According to evGW0@PBEsol, Nb₂O₅ (P-1) has a theoretical E_gap of 4.10 eV. When Nb2O5 (phase not stated) is measured, the band gap is 3.4 eV (approximate).
According to v2-sregTM, tin at the silicon position in Ir₂Ni₄GaSi (P-4m2) (on 1 of 4 sublattice sites) has a density of states within about 0.4 eV of the Fermi energy of 0.852 states/eV per atom, a spin polarisation in the vicinity of the Fermi level of -37.38 %, a total spin magnetic moment of the cell of 8.774 μB and a maximum local spin moment of 0.661 μB.
According to WC, orthorhombic TiNiSi (Pnma) has a density of states within about 0.4 eV of the Fermi energy of 0.537 states/eV per atom.
At the HSE06 level, triclinic CuWO4 (P-1) (remark: not the ground state) shows a volume of 11.4 Å3/atom. In the lab, it shows a volume of 11.02 Å³/atom (diffraction).
According to GGA-PBEsol, nickel at the iron position in Ti₂FeIr (Fm-3m) (on 1 of 8 sublattice sites) (remark: doubtful: the cells may be in different spin or electronic states, so their differences needn't come from the stated change) has a spin polarisation in the vicinity of the Fermi level of 25.44 % and a total spin magnetic moment of the cell of 4.98 μB.
At the r²SCAN level, a (010)-oriented surface of RbK₂Cl₃ (Immm) (6.4 Å slab) shows an electron affinity χ of 0.78 eV.
According to HLE16, the (110) surface of Cu2HfSe3 (C2/m) (3.7 Å film) has an electron affinity χ of 5.53 eV.
At the SOGGA level, the (100) surface of FeRh2Sn (I4/mmm) (8.2 Å film) shows a magnetization M of 0.97 μ_B/atom.
According to HSE06, Na4LiI5 (Immm) has a cell length a of 4.498 angstrom, a lattice constant b of 6.423 angstrom, a c of 22.65 angstrom, a D_calc of 3.723 g/cm³, a mean distance to the closest neighbouring atom of 3.158 angstrom and a separation of the closest pair of atoms of 3.071 angstrom.
At the HSE06 level, a (100)-oriented surface of BaAuAl₂Ge (I4mm) (6.6 Å slab) shows a density of states within about 0.2 eV of the Fermi energy of 0.381 states/eV per atom.
According to HSE06, Au₃AgSn₃ (R-3) has a volume of 23.7 Å3/atom.
According to GGA-PBEsol, the neutral magnesium vacancy (next to 12 Mg) in Mg₇Al (I4/mmm) (40-site supercell, μ_Al at the Al-rich limit) (remark: doubtful) has an E_form of 0.80 eV.